compound & space group & case & method & result & measured \\
\hline
Pb2CdCl6 & I4/mmm & - & HSE06@PBE & calculated band gap 3.28 eV & - \\
CoNi3GeSi3 & Pm & - & GGA-PBEsol & softest optical mode frequency at q = 0 (negative if unstable) 138.6 cm-1 & - \\
Au & Fm-3m & - & GGA-PBEsol & single-crystal elastic constant C44 36.62 GPa; Hill-averaged Poisson ratio 0.434; polycrystalline longitudinal sound velocity 3.299 km/s; polycrystalline transverse sound velocity 1.129 km/s; Debye temperature from elastic constants 148.8 K & C44 = 42 GPa (fcc, 298 K), Poisson's ratio = 0.44 (fcc), longitudinal speed of sound = 3.24 km/s (polycrystal, 295 K), transverse speed of sound = 1.2 km/s (polycrystal, 295 K), Debye temperature = 165 K (fcc) \\
Pb2SSe & R-3m & +4.5% biaxial strain in the (0001) plane, other dimensions held & PET-MAD-S 1.6 (machine-learned potential) & softest optical mode frequency at q = 0 (negative if unstable) -58.67 cm-1 & - \\